r2SCAN+rVV10 gives trigonal potassium hexafluoroplatinate(IV) in P-3m1, trigonal a formation enthalpy of -2.41 eV per atom. Experimentally, it has a formation enthalpy of -2055 kJ/mol (at 298 K, by solution calorimetry).
RPBE predicts that the (131) surface of TbNiSi2 in Cmcm has a RPBE activation energy for N2 dissociation from the gas phase of 1.67 eV, a ΔE_ads of undissociated N2 at the RPBE level of -0.40 eV and a dissociative chemisorption energy of N2 with fragments on neighbouring sites at the RPBE level of -1.13 eV.
Our DFT code (r2SCAN) gives CuInSe2, doped with 10^19.9 cm⁻³ Mg, grown at 950 °C with anion share 0.95 and copper share 1 a decimal logarithm of the compensation charge density in cm⁻³ of 19.53 and a supersaturation (μ − μ_sat) of -0.349 eV.
DFT (r2SCAN) predicts that orthorhombic BaSr3Al8 in Pmm2, orthorhombic has a net spin moment of 0.00 μB/atom.
Our DFT code (PBE-D3) predicts that SiMe2(OMe)(NMe2), 200 °C has a transition-state energy on oxide of 0.23 eV and an energy change for the reaction on oxide of -0.69 eV.
r2SCAN+rVV10 predicts that the tetragonal NiCuH(101) surface in P4/mmm, tetragonal (NSP calculation) has a work function Φ of 5.12 eV.
DFT (r2SCAN) predicts that hexagonal GdPd2Al3 in P6/mmm, hexagonal (remark: the magnetic order is undecided) has a net spin moment of 0.00 μB/atom.
DFT (r2SCAN) gives Rb4SiO4 in P42/nmc a volume per atom of 19.3 A^3/atom.
DFT (PBE) predicts that cubic NaLi2LaH6 in Fm-3m, cubic has a net spin moment of 0.00 μB/atom.
DFT (r2SCAN) predicts that tetragonal Ru2Al3 in I4/mmm, tetragonal has a theoretical electronic band gap of 0.00 eV.
DFT (r2SCAN) gives cubic perovskite barium tin oxide an acceptor ionisation energy in the hydrogen-like model of 145.46 meV, a shallow-donor binding energy in the hydrogenic effective-mass approximation of 9.58 meV, a donor Bohr radius of 41.1 Å and a static permittivity εs in the screened Coulomb potential of a point charge of 18.3.
DFT (PBE) predicts that the (101) surface of LaRhAs in I41md has an E_surf of 1.10 J m⁻².
r2SCAN+rVV10 predicts that monoclinic tin(IV) chloride in P21/c, monoclinic has a formation enthalpy of -1.15 eV per atom.
Our DFT code (r2SCAN) predicts that Si, doped with 10^19 cm⁻³ Al, grown at 1000 °C (remark: in holes, at the solubility limit) has a doping limit in cm⁻³ (log10) of 19.55.
an independent-particle absorption spectrum (r2SCAN, shifted to HSE06's gap) gives tetragonal Sr2ZnO2Cl2 in I4/mmm, tetragonal (gap: HSE06, wavelength: 589, thickness: 500) a theoretical energy of the absorption threshold above the fundamental gap of 1.98 eV, a refractive index at 589 nm of 1.88 and an optical birefringence at 589 nm of 0.015.
DFT (r2SCAN) gives Ca2SmMg4Ge4 in Immm a formation enthalpy of -0.60 eV per atom.
hybrid DFT (HSE06) gives cubic copper vanadium selenide in P-43m, cubic a theoretical electronic band gap of 1.73 eV.
DFT (r2SCAN) gives orthorhombic KLaTi2O6 in Cmcm, orthorhombic a volume per atom of 12.8 A^3/atom.
DFT (r2SCAN) gives the cubic NaLiPtSn(110) surface in F-43m, cubic a work function Φ of 2.77 eV.
HSE06 multiphonon capture (equal parabolas, linear coupling) plus radiative capture predicts that the Be center in AlN has a log10(h⁺ capture coeff.) of -4.55 cm³/s.
r2SCAN+rVV10 gives the tetragonal LiInGeO4(112) surface in P4122, tetragonal a semilocal ionization energy of 7.98 eV and a semi-local DFT electron affinity (EA) of 5.01 eV.
DFT (r2SCAN) gives the triclinic Ba4Pd5P3(100) surface in P1, triclinic an E_surf of 0.59 J m⁻².
r2SCAN+rVV10 predicts that tetragonal CsLaBe4N4 in P4/nbm, tetragonal has a volume per atom of 13.7 A^3/atom.
DFT (r2SCAN) gives tetragonal CePdSi3 in I4mm, tetragonal a net spin moment of 0.18 μB/atom.
the study of a defect (r2SCAN+rVV10, against HSE06's band edges, with one trapped carrier's self-interaction removed) gives interstitial H in TaVO5 in P21/c an E_form (mid-gap Fermi level, growth conditions favoring the defect) of -0.77 eV.
hybrid DFT (HSE06) gives NaBaP in P-62m a theoretical direct gap Eg^dir of 1.55 eV.
DFT (r2SCAN) gives Y3Nb2Si3 in P63/mcm a volume per atom of 20.4 A^3/atom.
DFT (PBEsol) gives ⅔ Cl + ⅓ H on Si(111) at −2.5% strain (remark: counted from the hydrogen-terminated face) a surface stress change of -0.0572 N/m.
r2SCAN+rVV10 gives koettigite (Zn3(AsO4)2·8H2O) a formation enthalpy of -1.26 eV per atom.
DFT (r2SCAN) predicts that ε-NiIn in P6/mmm has a net spin moment of 0.00 μB/atom.
DFT (r2SCAN) predicts that cubic Pr4PtP3 in Pm-3m, cubic (remark: 4f moments left out) has a net spin moment of 0.00 μB/atom.
VASP (PBEsol with hybrid band edges) predicts that a crystal of GaSb grown at anion share 0.83 and a temperature of 450 °C, with cadmium doping of 10^19.83 per cm³ has a log₁₀(p/cm⁻³) of 19.83, a decimal logarithm of the compensation charge density in cm⁻³ of 15.71 and a supersaturation (μ − μ_sat) of 0.110 eV.